Computed values

| Crystal | Space group | Case | observed | Functional | Remark | Result |
|---|---|---|---|---|---|---|
| Y$_{2}$In | P6$_{3}$/mmc, no. 194 | (130) surface | - | r²SCAN | - | surface formation energy 0.9 J m-2 |
| CaPdF4 | I4/mcm | (001) surface | - | r²SCAN | - | surface formation energy 0.5 J m-2 |
| Sr$_{3}$Bi$_{2}$Se$_{6}$ | Cmcm, no. 63 | - | - | HSE | - | calculated band-gap energy 2.2 eV |
| CaPbTe$_{2}$ | P4/mmm, no. 123 | neutral tellurium vacancy, Te-rich | - | r2SCAN+rVV10 | - | defect formation energy 3.0 eV |
| CoNiSi | Pnma | (210) surface | - | r²SCAN | - | r2SCAN-calculated fluorine adsorption energy ΔE_F -1.059 eV |
| Y4Si3 | I-43d | - | - | r²SCAN | - | modulus of rigidity (G) 47 GPa; Young's modulus 117 GPa |
| NaNd$_{3}$GeS$_{7}$ | P6$_{3}$, no. 173 | (10-10) surface | - | r²SCAN | 4f levels left out | IP 4.2 eV |
| NiGe$_{2}$ | Cmce, no. 64 | chlorine interstitial | - | r²SCAN | with the framework broken | binding energy of an extra chlorine atom to the host lattice -2.57 eV |
| Ca$_{4}$Zr$_{3}$TiO$_{12}$ | P-1, no. 2 | - | - | HSE | - | magnetization M 0.0 Bohr magnetons per atom |
| C40 TaGe$_{2}$ | - | (0001) surface | - | r²SCAN | on (0001), next to Ta | r2SCAN activation energy for dissociation of adsorbed H$_{2}$ 0.31 eV; E$_{TS}$ for H$_{2}$ dissociation in r2SCAN -0.31 eV; energy of dissociatively adsorbed H$_{2}$ with adjacent fragments, using the r²SCAN functional -0.41 eV |
| RaCa$_{7}$Nb$_{8}$O$_{24}$(O$_{2}$)$_{4}$ | P1, no. 1 | - | - | r²SCAN | - | magnetization M 0.0 Bohr magnetons per atom |
| MgCdZn$_{2}$O$_{4}$ | Pm, no. 6 | - | - | r²SCAN | - | formation enthalpy -1.8 eV atom⁻¹ |
| CsC4O3N2H4Br | P21/c | - | - | r²SCAN | - | bulk modulus B$_{0}$ 12 GPa |
| tetragonal SrTiO$_{3}$ | - | - | volume 11.84 Å³/atom (diffraction) | r²SCAN | - | volume per atom 12 Å³ per atom |
| hcp Gd | - | - | saturation moment per atom 7.6 μB (from low-temperature saturation magnetisation) | r²SCAN | - | magnetization M 7.9 Bohr magnetons per atom |
| Y$_{7}$Cu$_{16}$RhO$_{32}$ | C2, no. 5 | - | - | r2SCAN+U | - | mass density 6.22 g/cm3; E$_{compound}$ − E$_{competing}$ phases 37 meV atom⁻¹ |
| Ag2HgSiSeS3 | Pc | - | - | the study of doping limits (r2SCAN+rVV10, against HSE06's band edges) | - | n-type doping limit (E$_{CBM}$ − E$_{F}$) 0.77 eV |
| Mn2Ga2Sn | C2/m | - | - | r²SCAN | - | mass density 6.85 g/cm3; E$_{compound}$ − E$_{competing}$ phases 168 meV atom⁻¹; cohesive energy 3.09 eV atom⁻¹; density of states at the Fermi level 0.34 per eV per atom |
| BaPd$_{2}$Al$_{3}$ | P6/mmm, no. 191 | - | - | r2SCAN+rVV10 | - | volume per atom 20 Å³ per atom |
| Ba3Fe2O6 | P21/c | - | - | HSE | - | calculated band-gap energy 4.5 eV |
| Ca$_{2}$IrO$_{4}$ | P-62m, no. 189 | - | - | r²SCAN | - | Wulff shape elongation 1.35; flatness of the equilibrium crystal shape 1; area fraction of the dominant facet family in the Wulff shape 55 %; ⟨γ⟩_Wulff 1.18 J m-2; formation energy ΔE$_{f}$ for a 5 nm crystallite -2.131 eV atom⁻¹; ECS sphericity 0.93 |
| Co$_{3}$MnO$_{8}$ | P6$_{3}$mc, no. 186 | - | - | HSE | - | calculated lowest direct bandgap 2.38 eV; mass density 5.27 g/cm3; E$_{compound}$ − E$_{competing}$ phases 263 meV atom⁻¹ |
| YScAl | Cmcm | - | - | r²SCAN | - | mass density 3.70 g/cm3; E$_{compound}$ − E$_{competing}$ phases 37 meV atom⁻¹; cohesive energy 4.23 eV atom⁻¹; density of states at the Fermi level 0.81 per eV per atom |
| B2 NiGa | - | (110) surface, NM calculation | - | GGA-PBEsol | - | workfunction 4.8 eV |
| CaCo4O8 | C2/m | - | - | r2SCAN+U | - | calculated lowest direct bandgap 1.48 eV |
| TmOs2Si2 | I4/mmm | - | - | r²SCAN | 4f moments left out | magnetization M 0.0 Bohr magnetons per atom |
| rock-salt ScN | - | (100) surface | - | r2SCAN+rVV10 | - | IP 3.7 eV |
| SrRhTeO$_{6}$ | P312, no. 149 | - | - | r²SCAN | without LO-TO splitting | maximum zone-center phonon frequency (no LO-TO splitting) 672 1/cm |
| Ag$_{2}$SeO$_{4}$ | Fddd, no. 70 | - | - | HSEsol | - | calculated lowest direct bandgap 2.37 eV; mass density 5.88 g/cm3; E$_{compound}$ − E$_{competing}$ phases -65 meV atom⁻¹ |
| PbNb$_{2}$O$_{6}$ | C2/c, no. 15 | ion: O, by: vacancy, directions: 1 | - | a learned potential (on structures that it relaxed and DFT didn't) | - | diffusion barrier of oxygen vacancies along the easiest route, computed with a machine-learning force field (MLFF) 0.65 eV |
| Y$_{2}$OS$_{2}$ | P2$_{1}$/c, no. 14 | (10-2) surface | - | r²SCAN | - | surface formation energy 0.8 J m-2 |
| Y$_{5}$Al$_{3}$C$_{4}$ | P4/mbm, no. 127 | (210) surface | - | r2SCAN+rVV10 | - | surface formation energy 1.7 J m-2 |